[GFN1-xTB (tight binding)] metallic silver [Fm-3m], 7.5 GPa: atomic volume = 17.9 Å³ per atom [measured: Ag (Fm-3m) at ambient pressure: volume = 17.05 Å³/atom (293 K, diffraction)]
[GGA-PBEsol] AgInCuSn [Pm], at 1.5 GPa: d_max from Ag to its first coordination shell = 3.322 Å, relative volume variation = -1.988 %
[r2SCAN meta-GGA] MgTiO3 [P4mm]: lowest zone-centre optic mode frequency (negative when imaginary) = 102.2 cm-1, mean high-frequency relative permittivity = 3.817, mean long-wavelength refractive index = 1.954 [measured: MgTiO3 (geikielite (hexagonal), R-3): refractive index = 2.19 (mean index)]
[PBE+rVV10L] HfZr2CN2 [P3m1], -3% biaxial strain in the (11-20) plane: D(E) averaged from about 0.2 eV below to about 0.2 eV above EF = 0.275 states/eV per atom
[HSE03] Sc2LuAlO6 [P-6m2]: calculated min. direct gap = 5.010 eV
[PBE0] half-Heusler HfNiSi, biaxial ε∥ = +1.5%, (001) plane: calculated E_gap = 1.39 eV
[SevenNet-0 (machine-learned potential)] SnGe3Se4 [Pm] (remark: doubtful: it includes the strain energy of another functional's geometry): formation energy from the elements = -0.29 eV per atom
[GGA-PBE] MgZnS2 [P3m1]: volumetric mass density = 2.951 g/cm³, ⟨dNN⟩ = 2.386 Å, lattice constant a = 3.943 Å, length of lattice vector c = 6.427 Å, average nearest-neighbor distance at the 4-coordinate Mg site = 2.438 Å
[PBE+U] Ca2CrGaO5 [Ima2]: largest atomic spin magnetic moment = 2.880 Bohr magnetons
[MACE-MPA-0 (machine-learned potential)] Li6CoPb2 [P-62m]: atomic volume = 19.1 Å³ per atom
[GGA-PBE] Mg2SnSiO6 [R3], biaxial ε∥ = -1.5%, (0001) plane: calculated E_gap = 3.60 eV
[HSE06 hybrid DFT] marcasite-type iron diphosphide: calculated E_gap = 1.74 eV [measured: band gap = 0.37 eV]
[GGA-PBEsol] NiCu3 [Cmme]: D(E) averaged from about 0.2 eV below to about 0.2 eV above EF = 0.655 states/eV per atom, degree of spin polarisation around EF = -27.10 %, largest atomic spin magnetic moment = 0.237 Bohr magnetons
[PET-OMAD-S (machine-learned potential)] HfO2 [P42/nmc], +2.25% biaxial strain in the (001) plane, other dimensions held (remark: without LO-TO splitting): highest optical phonon frequency at Γ = 619 cm-1 [measured: unstrained HfO2 (P21/c): highest zone-centre phonon = 773 cm⁻¹ (Raman scattering)]
[r2SCAN meta-GGA] ordered Ta0.5Nb0.5N [Amm2]: formation energy from the elements = -1.31 eV per atom
[PBE+D3(BJ)] Ta2WMoS8 [Pmm2]: lattice constant a = 3.233 Å, b-axis lattice constant = 11.96 Å, length of lattice vector c = 5.608 Å, volumetric mass density = 6.877 g/cm³, ⟨dNN⟩ = 2.421 Å, distance from tantalum to the closest atom in its first coordination shell = 2.441 Å
[HSE06 hybrid DFT] Sr2PbTiO6 [I4/m]: calculated E_gap = 3.11 eV
[PBE+SOC] CsCl-type MnNi, lattice parameters set to MnZn values: net spin moment = 2.21 Bohr magnetons per atom
[GGA-PBE] SrFe2SnO6 [P4/mmm], 1.5 GPa: net spin moment = 0.70 Bohr magnetons per atom
[GGA-PBE] Ga5AlSb6 [P3m1], 6 GPa: effective mass of electrons = 0.05 m_e
[GGA-PBEsol] NaYBi6 [P4/mmm], at 4.5 GPa: calculated E_gap = 0.00 eV
[r2SCAN meta-GGA] BaMnSb2 [I4/mmm]: largest atomic spin magnetic moment = 4.154 Bohr magnetons [measured: ordered moment = 3.95 μB (for Mn, at 4 K, by neutron diffraction, on a single crystal)]
[PBE+U] K3FeF6 [Fm-3m]: largest atomic spin magnetic moment = 4.420 Bohr magnetons
[PET-OMat-S (machine-learned potential)] VCrCSi [R3m] (remark: without LO-TO splitting): highest optical phonon frequency at Γ = 710 cm-1